Calculated properties

PBEsol run on InBPSb (space group P3m1) finished: C33 = 206.7 GPa, C44 = 33.75 GPa, VRH Poisson's ratio = 0.245, Vickers hardness H_V from an empirical formula = 7.170 GPa, aggregate compressional wave velocity V_P = 5.105 km s⁻¹, speed of sound (shear waves, polycrystal) = 2.966 km s⁻¹
PET-MAD-S 1.6 (machine-learned potential) run on cadmium cyanamide (CdCN2) (space group R-3m) finished: average lattice thermal conductivity at 300 K = 5.560 W/mK, κ_L perpendicular to c at 300 K = 5.355 W/mK, c-axis κ_lat at 300 K = 5.970 W/mK, κ_l,avg (300 K, no isotope scattering) = 5.603 W/mK
PBEsol run on HfTiN2 (space group P4/nmm), 2:2 superlattice finished: density ρ = 10.06 g cm⁻³, average nearest-neighbor distance = 2.097 angstrom, unit-cell edge length a = 3.102 angstrom, c lattice constant = 8.732 angstrom, mean nearest-neighbour (NN) distance of hafnium for a coordination number of 6 = 2.204 angstrom, mean nearest-neighbour (NN) distance of titanium for a coordination number of 6 = 2.177 angstrom
WC run on antifluorite potassium telluride, uniaxially strained by -1% along [001] finished: atomic volume = 44.4 Å3/atom; vs lab value: unstrained K2Te (Fm-3m): volume 45.15 Å³/atom (diffraction)